First-principles data

A nanosheet of SSeW (C2/m) (1L) was studied in DFT (LDA), where its E_vac − E_CBM equals 3.8 eV.
Within PBE+D3(BJ), a nanosheet of In4SSeTe2 (Pm) (2L) is found to have an E_vac − E_CBM of 4.4 eV.
A nanosheet of orthorhombic SeSn (Pnma) (3L) was studied in DFT (LDA), where its E_vac − E_CBM equals 3.9 eV. Measurements on SeSn (orthorhombic (GeS-type, Pnma)) find an electron affinity of 4.03 eV ((100) face, photoemission plus optical absorption).
Within PBE+D3(BJ), a nanosheet of PbF4 (lead fluoride) (I4/mmm) (2L) is found to have an E_vac − E_CBM of 8.2 eV.
A nanosheet of GaSe (gallium selenide) was studied in DFT (PBE), where its E_vac − E_CBM equals 4.0 eV.
The (0001) facet of SrCd2As2 (strontium cadmium arsenide) (P-3m1) (film thickness 7.3 Å) was studied in PBE+D3, where its E_vac − E_CBM equals 3.8 eV.
Within DFT (r2SCAN), a film with its surfaces parallel to the (11-20) planes of As2CdSi (approximately 8 Å thick, indexed in the unit cell of the ordered structure) is found to have an E_vac − E_CBM of 4.6 eV.
the CrLiSSe (11-20) surface (R3m) (film thickness 7.2 Å) was studied in DFT (r2SCAN), where its E_vac − E_CBM equals 4.7 eV.
Within DFT (PBE), the (11-20) surface of MgZnSSe (P3m1) (12.1 Å film) is found to have an E_vac − E_CBM of 3.7 eV.
Within hybrid DFT (HSE06), the (11-20) facet of SnSi2 (tin silicide) (P-3m1) (8.3 Å layer with hydrogen surface passivation) is found to have an E_vac − E_CBM of 3.3 eV.
Within RPBE, the (110) facet of PbCl2 (lead chloride) (Fm-3m) (film thickness 7.3 Å) is found to have an E_vac − E_CBM of 3.1 eV.
A film with its surfaces parallel to the (10-11) planes of LiNbO3 (lithium niobium oxide) (roughly 9 Å in thickness, outermost O sites occupied by S) was studied in HSE06@PBE, where its E_vac − E_CBM equals 3.8 eV.
Within DFT (LDA), the (100) facet of Y2ScInN4 (yttrium scandium indium nitride) (I4/mmm) (film thickness 7.2 Å) is found to have an E_vac − E_CBM of 3.4 eV.
Within DFT (LDA), a (111) film of Ag2O (about 8 Å thick) is found to have an E_vac − E_CBM of 4.8 eV.
Within r2SCAN+rVV10, a nanosheet of alpha-OPb (P4/nmm) (1L) is found to have an E_vac − E_CBM of 1.8 eV.
Within B3LYP, the alpha-cristobalite-like CO2 (001) surface (film thickness 8.5 Å) is found to have an E_vac − E_CBM of 2.7 eV.